DFT results

TaWMo2Se8 (space group P3m1, trigonal), +2% biaxial strain in the (0001) plane, other dimensions held | GFN1-xTB (tight binding) | density of states N(E) averaged over approximately E_F ± 0.4 eV 0.285 states/eV per atom | strain energy E_s 8.178 meV/atom | avg. in-plane stress (+ = tension) 3.222 GPa
ScYO3 (space group P3m1), at 10 GPa | SevenNet-0 (machine-learned potential) | mean atomic volume 12 Å³ per atom
tetragonal perovskite KCrF3 | vdW-DF-C09 | maximum local spin moment 3.672 μ_B; vs lab value: KCrF3 (C2/m): ordered moment 3.34 μB (for Cr, at 10 K, by neutron diffraction, on a polycrystal)
CuBiOTe (space group P4/nmm), +1% biaxial strain in the (100) plane | optB88-vdW (remark: doubtful) | density of states N(E) averaged over approximately E_F ± 0.2 eV 0.092 states/eV per atom
Si3C (space group R3m, rhombohedral), -3% uniaxial strain along [1-100] | PBE | lattice constant a 3.325 angstrom | unit-cell parameter c 17.95 angstrom | D_calc 2.757 g/cm^3 | average nearest-neighbor distance 2.018 angstrom | shortest center-to-vertex distance in the Si coordination polyhedron 1.915 angstrom | longest Si bond length in the first coordination shell 2.352 angstrom
YInAlN3 (space group P21, monoclinic) | PBEsol | mean atomic volume 14 Å³ per atom
HfSn3O8 (space group P-42m, tetragonal) | revPBE (remark: doubtful) | harmonic average of the effective mass of holes over crystal directions 1.995 m₀
beta-quartz GeO2 (space group P6222) | PBEsol (remark: doubtful) | mean atomic volume 16 Å³ per atom; vs lab value: GeO2 (P42/mnm): volume 9.23 Å³/atom (diffraction)